First-principles data

## Rh5Au [P4/mmm, no. 123]
AM05 results
calculated energy band gap: 0.00 eV

## Hf2Ni3CuGa2 [P3m1], -1.5% uniaxial strain along [0001]
PBEsol results
calculated energy band gap: 0.00 eV

## Mg3Hg3Se4Te2 [P3m1]
HSE06 results
calculated energy band gap: 0.46 eV

## iron monoaluminide (FeAl) [Pnma, no. 62]
PBEsol results
calculated energy band gap: 0.00 eV
measured: FeAl (Pm-3m): band gap 0 eV (metallic, no gap)

## Sb7PS12 [Pm, no. 6]
GW (G0W0@PBEsol) results
calculated energy band gap: 1.36 eV

## PbMn2Cl6 [P-31m, no. 162]
RS-DDH results
remark: doubtful: the step to a band edge, which was taken from another method's bands, may not hold here
calculated energy band gap: 4.81 eV

## LaPtGa2 [Cmmm, no. 65], -4.5% biaxial strain in the (010) plane
rMS-RPBEl results
calculated energy band gap: 0.00 eV

## WIrCoCu [F-43m]
WC results
calculated energy band gap: 0.00 eV

## ScInSi2 [P-3m1, no. 164], on the lattice of ScAlSi2
PBEsol results
calculated energy band gap: 0.00 eV

## Mg2LuTaO6 [R3, no. 146]
HSE06 results
calculated energy band gap: 6.20 eV

## CsS3Br [R3m, no. 160], on the lattice of CsS3Cl
HSE06 results
calculated energy band gap: 2.64 eV

## Au6InSn [Cmmm, no. 65], +0.75% shear strain between [100] and [010]
PBEsol results
calculated energy band gap: 0.00 eV

## γ-Cu3Sn
PBEsol results
calculated energy band gap: 0.00 eV
measured: Cu3Sn (Cmcm): band gap 0 eV (metallic, no gap)

## MnP-type molybdenum monoarsenide, +1.5% uniaxial strain along [010]
r2SCAN+rVV10 results
calculated energy band gap: 0.00 eV

## ZnPd2In [Fm-3m, no. 225]
HSE06 results
calculated energy band gap: 0.00 eV

## C2S (Ca2SiO4) [P2_1/m, no. 11]
M06 results
calculated energy band gap: 7.10 eV